Simulation summary

IrNiSi (space group F-43m) / GGA-PBE / density of states within about 0.2 eV of the Fermi level: 0.872 states/eV per atom / mean Fermi velocity: 3.453 10⁵ m/s
calcium nitride hydride (Ca2NH) (space group P-6m2), at 6 GPa / r²SCAN / electron effective mass: 3.41 m_e
lithium hexafluorohafnate (Li2HfF6) (space group P-31m) / LDA / volume: 10.2 Å³/atom [experiment: volume = 11.06 Å³/atom (293 K, diffraction)]
cubic Rb2AgSbCl6, -2.4% biaxial strain in the (111) plane / r²SCAN / calculated smallest direct gap: 2.601 eV
silver bismuth selenide (AgBiSe2) (space group I4_1/amd) / PET-OMat-S (machine-learned potential) / energy relative to the P4/mmm structure: -49.28 meV/atom
Zn8S5Se3 (space group P3m1), +2% uniaxial strain along [1-100] / Stillinger-Weber (force field) / volume: 21.1 Å³/atom
AgBr, sheet, on the lattice of AgI / GGA-PBE / ionization potential: 6.40 eV
ScNbMo2Fe2 (space group Imm2), +0.5% uniaxial strain along [010] / TPSS / density of states within about 0.2 eV of the Fermi level: 0.994 states/eV per atom
CsBSe3 (space group P2_1/c), -3% uniaxial strain along [010] / MACE-MPA-0+D3(BJ) (machine-learned potential) / energy relative to the unstrained cell: 1.561 meV/atom / uniaxial stress, positive in tension: -0.584 GPa
germanium selenide (GeSe), 2D form, +3.2% biaxial strain in its plane / HSE06@PBE / calculated smallest direct gap: 1.564 eV
SrIn2SbP (space group P6_3mc), +0.5% uniaxial strain along [0001] / rev-vdW-DF2 / volume: 31.0 Å³/atom
TaVS2 (space group R-3m) / GGA-PBEsol / formation energy: -0.58 eV/atom